Computed values

compound & space group & system & experiment & functional & remark & result \\
\hline
tetragonal In₅As₄Sb & I4̄m2, no. 119 & - & - & HSE & - & calculated band gap 0.21 eV \\
tetragonal RuCo₂Al₃ & P4/mmm, no. 123 & - & - & r²SCAN & without LO-TO splitting & top optical phonon 423 cm⁻¹ \\
cubic MgTiIrIn & F4̄3m, no. 216 & - & - & GGA-PBEsol & - & bulk modulus 148 GPa \\
rhombohedral In₂ScGaN₄ & R3m, no. 160 & - & - & GGA-PBEsol & - & density 7.267 g/cm³; mean distance to the nearest neighbour 2.236 Å; lattice constant a 3.198 Å; lattice constant c 30.99 Å; mean distance from the In site to its 6 nearest neighbours 2.302 Å \\
monoclinic gallium monoiodide (GaI) & C2/m, no. 12 & - & - & r2SCAN+D3(BJ) & without LO-TO splitting & top optical phonon 331 cm⁻¹ \\
tetragonal La₄AuGa & P4/mmm, no. 123 & - & - & MACE-MPA-0 (machine-learned potential) & - & energy of formation -0.44 eV per atom \\
hexagonal InFeO₃ & - & under 9 GPa pressure & - & r²SCAN & not the ground state; doubtful: the gap is so narrow that the bands may be crossed or inverted & calculated band gap 0.07 eV \\
Ir2Cd3 & P-3m1 & - & - & HSE & without LO-TO splitting & top optical phonon 214 cm⁻¹ \\
Al4N3P & P3m1 & - & - & HSE & - & volume 12.4 Å³ per atom \\
Sr2SnSe3 & P-3m1 & - & - & LDA & - & energy of formation -1.52 eV per atom \\
orthorhombic In₂Al₂N₃As & Cmm2, no. 35 & under 3 GPa pressure & - & r²SCAN & - & longest distance from N to its first shell of neighbours 2.199 Å; change in volume -2.200 % \\
tetragonal MgZr₂Al & P4/mmm, no. 123 & - & - & LDA & - & density of states within about 0.2 eV of the Fermi level 0.668 states/eV per atom; mean Fermi velocity 3.584 10⁵ m/s; shear modulus (Hill average) 44.48 GPa; Young's modulus (Hill average) 114.0 GPa; elastic constant C11 134.5 GPa; elastic constant C12 76.19 GPa \\
Nb3Sn & Pm-3n & on the lattice of Mo3Sn & - & WC & - & density of states within about 0.2 eV of the Fermi level 1.328 states/eV per atom \\
4H-silicon carbide & - & -1.5% biaxial strain parallel to (112̄0) & unstrained SiC (3C (zinc blende), F-43m): highest zone-centre phonon 797.5 cm⁻¹ (292 K, FTIR reflectance) & r²SCAN & without LO-TO splitting & top optical phonon 960 cm⁻¹ \\
tetragonal Zn₂InPN₄ & I4̄, no. 82 & - & - & GGA-PBEsol & - & volume 11.4 Å³ per atom \\
monoclinic Ga₂B₂AsBi₃ & C2, no. 5 & - & - & HSE & - & density of states within about 0.2 eV of the Fermi level 0.004 states/eV per atom \\
TlCu3O2 & P2 & - & - & r2SCANh & - & calculated band gap 0.80 eV \\
tetragonal BaIrZn₃ & I4mm, no. 107 & - & - & PET-OMAD-S (machine-learned potential) & doubtful: it relaxed to a cell whose proportions differ from the given one's by over 8%; without LO-TO splitting & top optical phonon 185 cm⁻¹ \\
monoclinic La₂TlO₄F & C2/m, no. 12 & - & - & r²SCAN & - & elastic Debye temperature 336.8 K \\
rhombohedral CsK₂Au₃Bi₂ & R3̄m, no. 166 & - & - & r²SCAN & - & calculated smallest direct gap 1.225 eV \\
tetragonal WRuAl & I4mm, no. 107 & - & - & PET-MAD-S 1.6 (machine-learned potential) & - & lowest optical phonon at the zone centre (negative if imaginary) 173.5 cm⁻¹ \\
monoclinic GaAlO₃ & Cm, no. 8 & - & - & SevenNet-0 (machine-learned potential) & - & energy of formation -2.45 eV per atom \\
Ga4BSb5 & R3m & - & - & r²SCAN & - & density of states within about 0.2 eV of the Fermi level 0.029 states/eV per atom \\
Ru3RhAl4 & Pmmm & - & - & GGA-PBEsol & - & volume 13.2 Å³ per atom \\
Ta4CN3 & Cmm2 & - & - & GGA-PBEsol & - & lowest optical phonon at the zone centre (negative if imaginary) 159.8 cm⁻¹; electron-phonon coupling constant λ 0.282; electrons' mean free path at 300 K 7.048 nm \\
HgGa4P4Te & R3m & -2.4% biaxial strain in the (0001) plane & - & HSE & doubtful & calculated band gap 0.32 eV \\
Ta2IrCo3 & R-3m & - & - & r²SCAN & doubtful: the cells may be in different spin or electronic states, so their differences needn't come from the stated change; without LO-TO splitting & top optical phonon 360 cm⁻¹ \\
tetragonal Y₄ScAl₅ & P4/mmm, no. 123 & - & - & LDA & - & density of states within about 0.2 eV of the Fermi level 0.413 states/eV per atom \\
SbAsO2F2 & P1 & - & - & rVV10 & - & calculated band gap 3.14 eV \\
orthorhombic Ba₂SnF₆ & Immm, no. 71 & - & - & r²SCAN & - & hole mass (harmonic mean over directions) 2.668 m_e \\
CsMgAgO2 & Cmme & - & - & optPBE-vdW & - & mean electron mass 0.68 electron masses \\
rhombohedral Ba₂AgAs & R3̄m, no. 166 & - & - & PET-MAD-S 1.6 (machine-learned potential) & without LO-TO splitting & top optical phonon 132 cm⁻¹ \\